compound  symmetry  case  method  average volume per atom [A^3/atom]  experimental value
Mg2SnSiO6  R3  +2.4% [0001] uniaxial strain  PBE+D3(BJ)  10.2  -
RuNbC2  P-6m2  at 6 GPa  PET-MAD-S 1.6 (machine-learned potential)  11.9  -
Y3Si6N11  P4bm  ε_biax = -1% in the (001) plane  MACE-MPA-0 (machine-learned potential)  11.9  -
Pb3C2Ge  I-4m2  -  GGA-PBEsol  22.6  -
C40 CrSi2  -  -2.4% [0001] uniaxial strain  r²SCAN  11.4  unstrained CrSi2 (P6422): volume 12.02 Å³/atom (diffraction)
TiSiO4  Cmmm  -  PBE+U  9.4  -
LaGdB12  Fm-3m  -  GGA-PBEsol  9.9  -
Bi  P4/nmm  -  PET-OMat-S (machine-learned potential)  35.1  Bi (R-3m): volume 35.38 Å³/atom (diffraction)
GeSc2Se2Te2  I-4m2  -  PET-MAD-S 1.6 (machine-learned potential)  26.8  -
WMoN3F3  Cm  ε_biax = +2.4% in the (100) plane  PET-OMat-S (machine-learned potential)  16.8  -
SnSi2CGe2  P3m1  ε_biax = -2% in the (0001) plane  r²SCAN  18.8  -
HfMnW  Imma  -  SevenNet-0 (machine-learned potential)  16.5  -
Zn4Se3Te  Pmm2  -  DFT-LDA  23.1  -
Al2AsP  P-4m2  -3% [001] uniaxial strain  PET-OMAD-S (machine-learned potential)  21.4  -
KI  Fm-3m  -  GGA-PBEsol  43.0  volume 44.09 Å³/atom (diffraction)
rhombohedral Sb  R-3m  at 1 GPa  PET-OMAD-S (machine-learned potential)  29.0  Sb (R-3m) at ambient pressure: volume 30.21 Å³/atom (299 K, diffraction)